Computed values

Calculations on NbPd₃ (P6₃/mmc, #194) with DFT (r2SCAN) yield a N(E) within ~0.2 eV of E_F of 0.531 states/eV per atom.
Calculations on AuO (P42/mmc) with BLYP yield a N(E) within ~0.2 eV of E_F of 0.405 states/eV per atom and a ⟨v_F⟩ of 3.921 10⁵ m/s.
With DFT-LDA, we obtain for TiV2Si2C5 (P3m1) a N(E) within ~0.2 eV of E_F of 0.491 states/eV per atom.
With hybrid DFT (HSE06), we obtain for LaNi2P2 (I4/mmm) a N(E) within ~0.2 eV of E_F of 0.271 states/eV per atom.
With r2SCAN+rVV10, we obtain for Pd₂AgSn (P4/mmm, #123) a N(E) within ~0.2 eV of E_F of 0.426 states/eV per atom.
Calculations on Cr3MnIn2 (P4mm) with DFT (r2SCAN) (remark: doubtful) yield a N(E) within ~0.2 eV of E_F of 0.585 states/eV per atom, a degree of spin polarisation around E_F of -10.44 % and a maximum spin magnetic moment on a single atom of 3.852 Bohr magnetons.
With rVV10, we obtain for YbMn₂Sb₂ (P3̄m1, #164) (remark: not the ground state; doubtful: it relaxed to a cell whose proportions differ from the given one's by over 8%; 4f moments left out) a N(E) within ~0.2 eV of E_F of 1.153 states/eV per atom, a degree of spin polarisation around E_F of -42.50 % and a maximum spin magnetic moment on a single atom of 3.179 Bohr magnetons. When it is measured, the ordered moment is 3.6 μB (trigonal CaAl2Si2-type, for Mn, neutron diffraction).
With WC, we obtain for TiNbAl₆ (C2/m, #12) a N(E) within ~0.2 eV of E_F of 0.335 states/eV per atom.
Calculations on GaSnSb (P3̄m1, #164) with DFT (r2SCAN) yield a N(E) within ~0.2 eV of E_F of 0.019 states/eV per atom.
Calculations on Zr₂TiZn (P4/mmm, #123) with hybrid DFT (HSE06) yield a N(E) within ~0.2 eV of E_F of 0.903 states/eV per atom, a ⟨v_F⟩ of 3.410 10⁵ m/s, a Hill-averaged shear modulus G_H of 37.13 GPa, a VRH-averaged elastic modulus E of 99.46 GPa, an elastic stiffness constant C11 of 152.1 GPa and an elastic stiffness constant C12 of 59.67 GPa.
Calculations on Ti₃Ru (Immm, #71) (at the lattice parameters of Zr₃Ru) with optB86b-vdW yield a N(E) within ~0.2 eV of E_F of 1.348 states/eV per atom and a ⟨v_F⟩ of 1.936 10⁵ m/s.
Calculations on In₄BiSb₃ (I4mm, #107) (at 0.5 GPa) with DFT (PBEsol) (remark: doubtful: it relaxed to a cell whose proportions differ from the given one's by over 8%) yield a N(E) within ~0.2 eV of E_F of 0.290 states/eV per atom.
Calculations on Sc₃As₂S (Immm, #71) (at 5 GPa) with MS-B86bl yield a N(E) within ~0.2 eV of E_F of 0.269 states/eV per atom.
With hybrid DFT (HSE06), we obtain for CaRuZn (Imma, #74) a N(E) within ~0.2 eV of E_F of 0.412 states/eV per atom.
With r2SCAN+SOC, we obtain for Pb₃Te₄ (R3̄m, #166) a N(E) within ~0.2 eV of E_F of 0.633 states/eV per atom.
Calculations on LaYGeSe (R3m) with LAK yield a N(E) within ~0.2 eV of E_F of 0.151 states/eV per atom and a ⟨v_F⟩ of 3.846 10⁵ m/s.
Calculations on CoSi (Pnma) (+1.2% biaxial strain in the (001) plane) with optB88-vdW yield a N(E) within ~0.2 eV of E_F of 0.701 states/eV per atom, a strain energy of 3.504 meV/atom and a half-trace of the in-plane stress tensor (compression negative) of 3.652 GPa.
With WC, we obtain for Nb₃Ni (Pm3̄n, #223) a N(E) within ~0.2 eV of E_F of 1.157 states/eV per atom.
With AM05, we obtain for Pt2AgGa (P4/mmm) a N(E) within ~0.2 eV of E_F of 0.228 states/eV per atom and a ⟨v_F⟩ of 10.56 10⁵ m/s.
Calculations on TaZr₃ (Pmm2, #25) with SOGGA yield a N(E) within ~0.2 eV of E_F of 1.122 states/eV per atom and a ⟨v_F⟩ of 3.416 10⁵ m/s.
With MS-PBEl, we obtain for dicobalt nitride (Pnnm, #58) a N(E) within ~0.2 eV of E_F of 0.750 states/eV per atom.
Calculations on K5InO2S (P4/mmm) with PBEsol+D3 yield a N(E) within ~0.2 eV of E_F of 0.286 states/eV per atom.
Calculations on MoSbAs (C2/m, #12) with DFT (PBEsol) yield a N(E) within ~0.2 eV of E_F of 0.420 states/eV per atom, a Hill-averaged shear modulus G_H of 65.09 GPa, a VRH-averaged elastic modulus E of 165.3 GPa, a Poisson's ratio (Voigt–Reuss–Hill average) of 0.270, a longitudinal wave velocity of the polycrystalline aggregate of 4.929 km s⁻¹ and a speed of sound (shear waves, polycrystal) of 2.768 km s⁻¹.
Calculations on ReCrB₂ (Amm2, #38) with DFT (PBEsol) yield a N(E) within ~0.2 eV of E_F of 0.599 states/eV per atom and a ⟨v_F⟩ of 4.345 10⁵ m/s.
With hybrid DFT (HSE06), we obtain for InAu₂Bi (Pm, #6) (at 2 GPa) (remark: doubtful: it relaxed to a cell whose proportions differ from the given one's by over 8%) a N(E) within ~0.2 eV of E_F of 0.344 states/eV per atom and a ⟨v_F⟩ of 9.763 10⁵ m/s.
Calculations on Pd8Te (I4/mmm) (+2% uniaxial strain along [001], other dimensions held) with r2SCAN+SOC yield a N(E) within ~0.2 eV of E_F of 0.986 states/eV per atom.
Calculations on Ti2NiAu (P4mm) (-1.2% biaxial strain in the (100) plane) with SCAN+rVV10 yield a N(E) within ~0.2 eV of E_F of 0.762 states/eV per atom and a ⟨v_F⟩ of 2.872 10⁵ m/s.
Calculations on TiTaNbIr (F4̄3m, #216) ((001) in-plane biaxial strain of -1.5%, no out-of-plane cell relaxation) with hybrid DFT (HSE06) yield a N(E) within ~0.2 eV of E_F of 0.618 states/eV per atom, a ⟨v_F⟩ of 4.349 10⁵ m/s, a strain energy of 12.85 meV/atom and a half-trace of the in-plane stress tensor (compression negative) of -8.825 GPa.
Calculations on Ti₃MnFe₂ (P4/mmm, #123) (at 8 GPa) with WC yield a N(E) within ~0.2 eV of E_F of 0.594 states/eV per atom, a degree of spin polarisation around E_F of -29.04 % and a maximum spin magnetic moment on a single atom of 0.417 Bohr magnetons.
With DFT (PBEsol), we obtain for Ti2PdNi3Al2 (P-4m2) a N(E) within ~0.2 eV of E_F of 0.839 states/eV per atom.
With DFT (PBEsol), we obtain for La2CuAl3 (P3m1) a N(E) within ~0.2 eV of E_F of 0.717 states/eV per atom, a Hill-averaged shear modulus G_H of 35.10 GPa, a VRH-averaged elastic modulus E of 88.00 GPa, an elastic stiffness constant C11 of 139.3 GPa, an elastic stiffness constant C12 of 41.65 GPa and an elastic stiffness constant C13 of 49.68 GPa.
Calculations on RuNi₂AgAl₄ (P4/mmm, #123) with TM yield a N(E) within ~0.2 eV of E_F of 0.475 states/eV per atom.